orthorhombic B3AlP2Sb2 (Amm2) by PET-MAD-S 1.6 (machine-learned potential) -> bulk modulus 105 GPa
CsCl-type iron monosilicide by DFT (PBEsol) -> bulk modulus 260 GPa [expt.: bulk modulus = 225 GPa (powder, experimental equation of state to 67 GPa)]
Al2PAs (Pm) by DFT (PBE) -> bulk modulus 75 GPa
tetragonal Al2TeO6 (P42/mnm) by MACE-MPA-0 (machine-learned potential) -> bulk modulus 205 GPa
trigonal InAlNSb (P3m1) by PET-OMat-S (machine-learned potential) -> bulk modulus 65 GPa
Li2MgSn (P63/mmc) by PET-MAD-S 1.6 (machine-learned potential) -> bulk modulus 32 GPa
rhombohedral In8TeSSe6 (R3m) by PBE+D3(BJ) -> bulk modulus 26 GPa
rhombohedral Hf4ZrN5 (R-3m) by PET-OMat-S (machine-learned potential) -> bulk modulus 249 GPa
B2 lanthanum monotelluride by PET-MAD-S 1.6 (machine-learned potential) -> bulk modulus 53 GPa [expt.: LaTe (Fm-3m): bulk modulus = 60.6 GPa]
rhombohedral Sr2CaGa3Si3H3 (R3) by PET-OMat-S+D3(BJ) (machine-learned potential) -> bulk modulus 57 GPa
rhombohedral FeInO3 (R32) by MACE-MPA-0 (machine-learned potential) (remark: not the ground state) -> bulk modulus 168 GPa
orthorhombic Li2HSeCl (Imma) by MACE-MPA-0 (machine-learned potential) -> bulk modulus 14 GPa
trigonal Hg2SSe (P3m1) by PBEsol+D3 -> bulk modulus 60 GPa
hexagonal Be5Zn (P6/mmm) by vdW-DF-cx (remark: doubtful: the result may have an error that comes from the set-up or the analysis) -> bulk modulus 180 GPa
tetragonal Pt6GaSb (P4/mmm) by PET-OMAD-S (machine-learned potential) -> bulk modulus 206 GPa
rhombohedral ZnTlScO4 (R3m) by SevenNet-l3i5+D3(BJ) (machine-learned potential) -> bulk modulus 135 GPa
WMoN2 (P3m1) by PET-OMat-S (machine-learned potential) -> bulk modulus 368 GPa
rhombohedral BiAlSe3 (R3c) by MACE-MPA-0 (machine-learned potential) -> bulk modulus 45 GPa
monoclinic InSe (C2/m) by PET-OMat-S+D3(BJ) (machine-learned potential) -> bulk modulus 26 GPa [expt.: bulk modulus = 44 GPa (equation-of-state fit)]
monoclinic In5Ga3 (C2/m) by SevenNet-0 (machine-learned potential) (remark: doubtful) -> bulk modulus 34 GPa
TiW3Al2C2 (P-6m2) by DFT (PBEsol) -> bulk modulus 206 GPa
rhombohedral MgSnSeTe (R3m) by PET-OMat-S (machine-learned potential) -> bulk modulus 40 GPa
orthorhombic MgNiF4 (Cmmm) by PBE+U -> bulk modulus 97 GPa
tetragonal Ni6InSn (P4/mmm) by MACE-MPA-0 (machine-learned potential) -> bulk modulus 161 GPa